PBEsol+U predicts that NpBr4 in I41/amd has a largest local spin magnetic moment μ_spin of 3.258 Bohr magnetons.

MACE-MPA-0 (machine-learned potential) predicts that CaIn2O4 (calcium indate) in Fd-3m has an isotropic shear modulus μ (Hill approximation) of 35.65 GPa, an E_VRH of 96.59 GPa, a c11 of 136.0 GPa, a c12 of 98.31 GPa, a c44 of 54.55 GPa and a Voigt-Reuss-Hill Poisson ratio ν_VRH of 0.355.

AM05 gives VNi in P4/nmm a density of states within about 0.2 eV of the Fermi energy of 0.838 states/eV per atom and a mean Fermi speed of 2.703 10⁵ m/s.

EAM (force field) gives PtCu2Al in P4/mmm (remark: doubtful: it relaxed to a cell whose proportions differ from the given one's by over 8%) an isotropic shear modulus μ (Hill approximation) of 36.23 GPa, an E_VRH of 99.21 GPa, a c11 of 161.8 GPa, a c12 of 105.8 GPa, a c13 of 117.2 GPa and a c33 of 135.9 GPa.

DFT (PBEsol) gives Rh3Ni3Ru2Al8 in P4mm (remark: without LO-TO splitting) a highest-frequency Γ mode without LO–TO splitting of 409 1/cm.

DD-RSH-CAM predicts that C18H15IF3NO in P1 has a calculated electronic band gap of 6.17 eV.

r2SCAN+rVV10 gives NbPtSe2Te2 in P-3m1 a density of states within about 0.2 eV of the Fermi energy of 0.401 states/eV per atom.

r2SCAN meta-GGA predicts that Mg3Y4Ag in P4/mmm has a mean atomic volume of 26.6 Å^3/atom.

DD-r2SCANH gives Sr4BiBr5 in C2/m a calculated electronic band gap of 2.70 eV.

HSE06 hybrid DFT predicts that TaRu6Al5 in Cmmm (remark: doubtful: it includes the strain energy of another functional's geometry) has a ΔE_f of -0.90 eV atom⁻¹.

DFT (PBEsol) predicts that alpha-silver gallium oxide in R-3m (+2.25% biaxial strain in the (0001) plane) has a mean atomic volume of 12.4 Å^3/atom. In the lab, unstrained AgGaO2 (Pna21) shows a volume of 13.59 Å³/atom (293 K, diffraction).

DFT (PBEsol) gives GdAgSe2 in I41md (at 6 GPa) a largest local spin magnetic moment μ_spin of 6.730 Bohr magnetons.

SevenNet-0 (machine-learned potential) gives Mg3Y2LuN3O3 in C2/m a mean atomic volume of 13.0 Å^3/atom.

PET-OMat-S (machine-learned potential) gives WPtNi2Ge2 in P4mm a c44 of 43.81 GPa, a Voigt-Reuss-Hill Poisson ratio ν_VRH of 0.383, a longitudinal sound velocity v_l (polycrystalline) of 4.472 km s⁻¹, a transverse elastic wave velocity in the polycrystal of 1.945 km s⁻¹ and a Debye temperature Θ_D from the average sound velocity of 271.6 K.

evGW0@PBEsol gives MgSb2O6 (magnesium antimonate) in P-31m a calculated lowest direct bandgap of 4.907 eV. Experimentally, MgSb2O6 (P42/mnm) has an optical gap of 4.05 eV (the middle of three measurements from 3.86 to 4.3 eV, at an unstated temperature).

r2SCAN meta-GGA gives Lu2AlNbO7 in Cm (remark: doubtful) a hole conductivity effective mass (directional harmonic mean) of 3.288 m0.

DFT (PBEsol) gives LuGa2Al4P7 in Imm2 a CBM effective mass of 2.10 m0.

DFT (PBEsol) gives CoGeF4 in C2/c a mean bond length between the Co site and its 6 nearest neighbours of 2.040 Å.

HSE06 hybrid DFT predicts that Ag3In2Sn3 in R-3m (remark: doubtful: it relaxed to a cell whose proportions differ from the given one's by over 8%) has a density of states within about 0.2 eV of the Fermi energy of 0.308 states/eV per atom.

EAM (force field) predicts that Ti5Ta4Pt in P4/mmm has a B_0 of 156 GPa.

r2SCAN meta-GGA gives Zr6AlCrO2 in Amm2 a density of states within about 0.2 eV of the Fermi energy of 0.692 states/eV per atom.

HSE06 hybrid DFT predicts that stannite-type Cu2ZnSiTe4 (+3% biaxial strain in the (110) plane) has a mean atomic volume of 28.0 Å^3/atom.

CHGNet 0.3.0 (machine-learned potential) gives Hf4TiAl3 in Fmmm (+4.5% biaxial strain in the (001) plane) a mean atomic volume of 19.9 Å^3/atom.

WC gives Hg3RbNa2BiAs in P3m1 a density of states within about 0.2 eV of the Fermi energy of 0.356 states/eV per atom.